orthoferrite EuFeO3 (Pnma): theory against experiment

Net moment. Measurements give 0.008 μB (saturation moment per atom, orthoferrite, in a saturating field, weak ferromagnetic moment of canted antiferromagnet). Calculations give 0 μB/atom with r2SCAN+U.

Formation energy. Experiment gives -1286 kJ/mol, or -2.665 eV/atom (formation enthalpy, 298.15 K, solid-state electrochemical cells and DSC) and -1281 kJ/mol, or -2.655 eV/atom (formation enthalpy, compiled experimental thermochemistry). Calculations give -2.512 eV/atom with r2SCAN+U.

Volume. In the lab it is 11.57 Å³/atom (diffraction). Calculations give 11.62 Å³/atom with r2SCAN+U.

Density. Measurements give 7.34 g/cm³ (orthorhombic), 7.338 g/cm³ (single crystal, X-ray density, X-ray diffraction) and 7.333 g/cm³ (perovskite, from unit-cell volume). Calculations give 7.31 g/cm³ with r2SCAN+U.

Highest zone-center phonon (calculated without LO-TO splitting). In the lab it is 638.1 cm⁻¹ (powder, 80 K, Raman). Calculations give 624 cm⁻¹ with PBEsol+U.